Q: What does PET-OMat-S (machine-learned potential) give for rhombohedral Sn2SeTe in R-3m?
A: The atomic volume is 30.2 Å^3/atom.

Task: estimate the GGA-PBEsol result for cubic TaGe in F-43m (external pressure of 4 GPa).
Answer: average DOS within approximately ±0.2 eV of the Fermi level 0.783 states/eV per atom and mean magnitude of the group velocity on the Fermi surface 3.989 10⁵ m/s

Task: estimate the r2SCAN meta-GGA result for monoclinic Hf2ZrGeO8 in P2.
Answer: effective mass of electrons 1.20 m0

Task: estimate the GGA-PBEsol result for monoclinic InGaN2 in Cm.
Answer: ΔE_f -0.24 eV per atom

Task: estimate the GFN1-xTB (tight binding) result for C in R-3m (-1.2% biaxial strain in the (0001) plane).
Answer: atomic volume 8.5 Å^3/atom
Experimentally, unstrained C (Fd-3m) has a volume of 5.67 Å³/atom (303 K, diffraction).

Q: What does PET-OMat-S (machine-learned potential) give for monoclinic LiBSe2 in Cm (external pressure of 5 GPa)?
A: The atomic volume is 17.2 Å^3/atom.

Task: estimate the revPBE result for Sc3AlN4 in R-3m (-1.5% uniaxial strain along [11-20]).
Answer: calculated lowest direct bandgap 1.433 eV

Q: What does LAK give for HfNiGe2 in Pmn21 (+2.4% uniaxial strain along [001])?
A: The average DOS within approximately ±0.2 eV of the Fermi level is 0.375 states/eV per atom.

Q: What does GGA-PBE give for HfZrNb2O8 in P2/m (+3% uniaxial strain along [010], other dimensions held)?
A: The average nearest-neighbor distance is 2.182 angstrom, the shortest center-to-vertex distance in the Nb coordination polyhedron is 2.175 angstrom and the longest Nb bond length in the first coordination shell is 2.213 angstrom.

Q: What does GGA-PBEsol give for trigonal Mg3SeTe2 in P3m1?
A: The lowest zone-center optical phonon frequency (negative if imaginary) is 22.85 cm-1.

Task: estimate the GGA-PBE result for Hf8O13 in R-3 (remark: doubtful).
Answer: m_h* (harmonic average over directions) 0.709 m0

Q: What does PET-OMat-S (machine-learned potential) give for orthorhombic Sc2InAlN4 in Pmmm?
A: The atomic volume is 11.2 Å^3/atom.

Task: estimate the PBE+D3(BJ) result for rhombohedral In4Se3S in R3m.
Answer: calculated bandgap 0.36 eV

Q: What does HSE06@PBE give for monoclinic InTaCl8 in P2 ((010) in-plane biaxial strain of +1.5%, no out-of-plane cell relaxation)?
A: The calculated lowest direct bandgap is 4.229 eV.

Task: estimate the PET-OMat-S (machine-learned potential) result for orthorhombic Co3Au3Sn2 in Pmm2 (remark: without LO-TO splitting).
Answer: highest phonon wavenumber at q = 0 (without LO–TO splitting) 181 cm-1

Q: What does optB86b-vdW give for cubic Al2Ni in Fm-3m (at the lattice parameters of Al2Cu)?
A: The bulk modulus K is 91 GPa.

Q: What does PET-OMat-S+D3(BJ) (machine-learned potential) give for Hf3ZrO8 in P-4m2 (+1% uniaxial strain along [100])?
A: The strain energy is 0.811 meV/atom and the σ (uniaxial, tension positive) is 2.371 GPa.

Task: estimate the DFT-LDA result for NaLiTaVO6 in R3.
Answer: atomic volume 10.2 Å^3/atom

Task: estimate the GGA-PBEsol result for TiPtSi in F-43m.
Answer: atomic volume 16.6 Å^3/atom

Q: What does MACE-MPA-0 (machine-learned potential) give for Y2InN3 in P-3m1?
A: The elastic constant C44 is 76.04 GPa, the VRH Poisson's ratio is 0.263, the longitudinal sound velocity v_l (polycrystalline) is 6.434 km s⁻¹, the S-wave velocity of the polycrystalline material is 3.650 km s⁻¹ and the elastic-constant Debye temperature T_D is 498.6 K.

Q: What does PET-OMAD-S (machine-learned potential) give for L12 LaTl3?
A: The ΔE_f is -0.34 eV per atom.
As measured, LaTl3 (Pm-3m) has a formation enthalpy of -181 kJ/mol, or -0.468 eV/atom (AuCu3 type, 298 K, calorimetry).

Q: What does MACE-MPA-0 (machine-learned potential) give for MgCdHg8Se10 in P3m1 (remark: without LO-TO splitting)?
A: The highest phonon wavenumber at q = 0 (without LO–TO splitting) is 257 cm-1.

Task: estimate the GGA-PBEsol result for Pb2HfZrO6 in P4/mmm.
Answer: ΔE_f -2.58 eV per atom

Q: What does MACE-MPA-0+D3(BJ) (machine-learned potential) give for tetragonal Cu2ClI in P4mm?
A: The bulk modulus K is 30 GPa.